Simulation summary

Ni7Mg in Fm-3m | PBEsol+SOC | near-Fermi-level density of states (DOS, window half-width ≈ 0.2 eV) 1.252 states/eV per atom | maximum local spin moment 0.437 μB | largest orbital moment magnitude on any atom 0.034 μB
Heusler Co2MnGa in Fm-3m, +3.6% biaxial strain in the (001) plane | optB88-vdW+SOC | near-Fermi-level density of states (DOS, window half-width ≈ 0.2 eV) 0.677 states/eV per atom | maximum local spin moment 2.644 μB | largest orbital moment magnitude on any atom 0.019 μB; vs experimental value: unstrained Co2MnGa (L21, Fm-3m): ordered moment = 3 μB (for Mn)
CeZnCd in P-62m | r2SCAN | near-Fermi-level density of states (DOS, window half-width ≈ 0.2 eV) 1.450 states/eV per atom | degree of spin polarisation around EF 53.25 % | maximum local spin moment 0.885 μB
MnS in P42/mnm | PBEsol+SOC (remark: not the ground state) | near-Fermi-level density of states (DOS, window half-width ≈ 0.2 eV) 0.448 states/eV per atom | maximum local spin moment 4.257 μB | largest orbital moment magnitude on any atom 0.003 μB; vs experimental value: MnS (α, Fm-3m): ordered moment = 5 μB (for Mn, 4.2 K)
AlScPt2Ga2 in P-3m1 | PBEsol | near-Fermi-level density of states (DOS, window half-width ≈ 0.2 eV) 0.413 states/eV per atom
Ir5Ge in C2/m | PBEsol | near-Fermi-level density of states (DOS, window half-width ≈ 0.2 eV) 0.847 states/eV per atom
L12 Fe3Ga in Pm-3m, -1.5% uniaxial strain along [111] | r²SCAN+rVV10 | near-Fermi-level density of states (DOS, window half-width ≈ 0.2 eV) 0.383 states/eV per atom | average band velocity magnitude at EF 3.535 10⁵ m/s | degree of spin polarisation around EF -48.23 % | maximum local spin moment 2.528 μB | strain energy 2.873 meV per atom | axial stress under uniaxial loading (tensile positive) -5.103 GPa; vs experimental value: unstrained Fe3Ga (Fm-3m): ordered moment = 1.7 μB (for Fe)
AgCuPS4 in I-4 | mBEEF | near-Fermi-level density of states (DOS, window half-width ≈ 0.2 eV) 0.667 states/eV per atom
ScV2Al4 in I4/mmm, at 8 GPa | r2SCAN | near-Fermi-level density of states (DOS, window half-width ≈ 0.2 eV) 0.465 states/eV per atom
In2S in P63/mmc | LDA+SOC (remark: doubtful) | near-Fermi-level density of states (DOS, window half-width ≈ 0.2 eV) 0.364 states/eV per atom
Zr3PbC in Cmcm | HSE06 | near-Fermi-level density of states (DOS, window half-width ≈ 0.2 eV) 0.357 states/eV per atom
InBi in Fm-3m | r²SCAN-L | near-Fermi-level density of states (DOS, window half-width ≈ 0.2 eV) 0.684 states/eV per atom | average band velocity magnitude at EF 10.04 10⁵ m/s
HfWTi3C5 in R3m, at 4 GPa | vdW-DF2 | near-Fermi-level density of states (DOS, window half-width ≈ 0.2 eV) 0.262 states/eV per atom
Ce3Ni2B2N3 in I4/mmm, +0.5% biaxial strain in the (001) plane | SOGGA11 | near-Fermi-level density of states (DOS, window half-width ≈ 0.2 eV) 1.109 states/eV per atom
SrIn4Ge3 in P4/mmm | LDA | near-Fermi-level density of states (DOS, window half-width ≈ 0.2 eV) 0.464 states/eV per atom
MnCo4Pt in P2/m, +4.5% uniaxial strain along [100] | TM | near-Fermi-level density of states (DOS, window half-width ≈ 0.2 eV) 0.859 states/eV per atom | degree of spin polarisation around EF -50.15 % | maximum local spin moment 3.030 μB